Simulation summary

When In1 Ti1 (space group Imma) is calculated with GGA-PBEsol, the average bond length from In to its 12 closest atoms is 3.054 Å.
When the (010) Ba1 Bi1 Pd2 Sb1 surface (space group Pmm2) (17.1 Å thin film) is calculated with r²SCAN, the average DOS within approximately ±0.2 eV of the Fermi level is 0.526 states/eV per atom.
We ran HSE06 on a two-dimensional structure of Au1 Br1 and found that its E_vac − E_VBM is 5.93 eV.
We ran PW91 on the (100) surface of rutile VO2 (space group P42/mnm) (11.3 Å film) (remark: doubtful: it includes the strain energy of another functional's geometry) and found that its surface energy per unit area is 0.59 J/m2.
When ZrMn2 Laves phase is calculated with r²SCAN (remark: doubtful: it includes the strain energy of another functional's geometry), the ΔE_f is 0.04 eV atom⁻¹. In the lab, it shows a formation enthalpy of -66.6 kJ/mol (high-temperature drop calorimetry).
When stannite Cu2CdSnS4 (space group I-42m) is calculated with HSE06, the theoretical energy of the lowest unoccupied state relative to the highest occupied state is 1.072 eV.
When Nb replacing Ta (Nb(Ta)) in O5 Ta2 (space group Cmmm) (1 of 8 replaced) is calculated with PET-OMAD-S (machine-learned potential), the energy of substitution is 0.74 eV.
We ran r²SCAN on the neutral Cd vacancy (V(Cd)) in ordered Cd0.25Hg0.75Te (space group P-43m) (32-atom host supercell) and found that its theoretical energy of the lowest unoccupied state relative to the highest occupied state is 0.000 eV and its theoretical largest energy gap near the Fermi level is 0.218 eV.
We ran SevenNet-l3i5 (machine-learned potential) on Al replacing Zn (Al(Zn)) in As1 K4 P1 Zn1 (space group R3m) (1 of 4 replaced) and found that its energy of substitution is 0.31 eV.
When a two-dimensional structure of S4 Sn1 Zr1 (space group P2/m) (layer count 1) is calculated with LDA, the E_vac − E_VBM is 6.70 eV.
When the (100) Nb1 O2 surface (space group C2/m) (18.5 Å thin film) is calculated with LDA, the average DOS within approximately ±0.2 eV of the Fermi level is 0.321 states/eV per atom.
We ran GGA-PBEsol on the (100) ordered W0.5Mo0.5Si2 surface (space group C2/m) (11.7 Å thin film) (remark: doubtful: it includes the strain energy of another functional's geometry) and found that its surface energy per unit area is 2.77 J/m2.
When Al8 Ta1 Ti3 (space group Imm2) is calculated with GGA-PBEsol, the lattice parameter a is 3.929 Å, the unit-cell parameter b is 3.942 Å and the c-axis lattice parameter is 24.19 Å.
When the (001) facet of open-framework Si (Si24) (space group Cmcm) (19.0 Å thick hydrogen-passivated film) is calculated with GGA-PBEsol, the γ (relative to bulk and molecular H2) is 0.098 J/m2.
When the neutral O vacancy (V(O)) (site 2 of 4) in ordered Si0.75Ge0.25O2 (space group C2) (24-atom host supercell) is calculated with GGA-PBE, the theoretical largest energy gap near the Fermi level is 4.404 eV and the theoretical energy of the lowest unoccupied state relative to the highest occupied state is 4.404 eV.
We ran PET-OMAD-S (machine-learned potential) on Nb1 Ta10 V1 (space group C2/m) and found that its G_H is 27.06 GPa, its VRH Young's modulus is 77.15 GPa, its maximum zone-centre vibrational frequency of the computational cell is 188.3 cm^-1, its mixing energy relative to Ta5Nb and Ta5V in the P2/m structure is -0.218 meV/atom, its isotropic Poisson ratio (VRH) is 0.426 and its polycrystalline longitudinal elastic wave velocity v_l is 3.658 km s⁻¹.